rock-salt ScN (space group Fm-3m), (110) surface, 9.5 Å film; DFT-PBEsol; calculated electronic band gap: 0.33 eV [experiment: bulk ScN (rock salt, Fm-3m): band gap 1.2 eV (ARPES)]
orthorhombic HfGeO4(100) surface (space group Cmmm), t_film = 9.9 Å; HSE06@PBE; calculated electronic band gap: 2.21 eV
rhombohedral HfNiSi4 (space group R-3m); DFT-PBEsol; calculated electronic band gap: 0.00 eV
cuprite-type Ag2O(111) surface (space group Pn-3m), t_film = 5.4 Å; HSE06+D3(BJ)-ATM; calculated electronic band gap: 1.67 eV [experiment: bulk Ag2O (Pn-3m): band gap 1.46 eV]
wurtzite SnC(11-20) surface (space group P6_3mc), film thickness: 5.3 Å, termination: H; PBE0@PBE; calculated electronic band gap: 4.60 eV
orthorhombic LaTaO4 (space group Cmc2_1); revPBE; calculated electronic band gap: 3.51 eV
monoclinic Ti2TaNbV2N6 (space group C2); rVV10; calculated electronic band gap: 0.00 eV
ZrO2 (space group P42/nmc), (100) surface, 5.4 Å film; DFT-r2SCAN; calculated electronic band gap: 3.04 eV [experiment: bulk ZrO2 (tetragonal, P42/nmc): band gap 5.8 eV]
SnGeSi4 (space group Imm2), (100) surface, 4.0 Å film, hydrogen-capped; DFT-PBEsol; calculated electronic band gap: 1.46 eV
tetragonal Li4PH(001) surface (space group I4_1/a), t_film = 12.1 Å; HSE06@PBE; calculated electronic band gap: 2.06 eV
hexagonal Cs3HBr2(11-20) surface (space group P-6m2), t_film = 4.9 Å; PBE+D3 (remark: doubtful); calculated electronic band gap: 3.42 eV
orthorhombic Nb2AsP(010) surface (space group Imm2), t_film = 15.3 Å; DFT-r2SCAN; calculated electronic band gap: 0.00 eV